Computed values

## SnTaSe2Te2 (Cm)
r2SCAN+D3(BJ) results
remark: doubtful: the average over energy may be far from the value at the Fermi level itself, and can even change the other way
electronic DOS in a window of about ±0.4 eV centered on the Fermi energy: 0.508 states/eV per atom

## Ni (Fm-3m)
DFT (LDA) results
electronic DOS in a window of about ±0.2 eV centered on the Fermi energy: 1.796 states/eV per atom
⟨vF⟩: 2.685 10⁵ m/s
degree of spin polarisation around EF: -79.21 %
largest local spin magnetic moment μ_spin: 0.616 μB
measured: ordered moment 0.6 μB (for Ni, reduced to saturation at 0 K)

## WN (F-43m)
DFT-PBEsol results
electronic DOS in a window of about ±0.2 eV centered on the Fermi energy: 0.911 states/eV per atom
total energy per atom referenced to the wurtzite (B4) structure: 292.2 meV/atom

## NbP (I4_1md), under biaxial strain of -0.5% in the (001) plane
DFT-PBEsol results
E_strain: 0.798 meV/atom
average in-plane stress (tensile positive): -1.633 GPa

## HfZr3O8 (I-42m), under biaxial strain of -1.2% in the (001) plane
PW91 results
theoretical lowest direct band-gap energy E_dir: 4.314 eV

## Ga3V3N8 (P-6)
DFT-PBE results
E_f: -0.47 eV/atom

## V6O7F5 (Amm2), Amm2 order with 60% unlike pairs
DFT-PBEsol results
mass per unit volume: 4.513 g cm⁻³
average nearest-neighbour interatomic distance: 1.922 Å
lattice constant a: 8.721 Å
unit-cell parameter b: 6.330 Å
lattice constant c: 6.835 Å

## FePt2In (P4/mmm)
DFT-PBE results
average volume per atom: 16.0 Å³/atom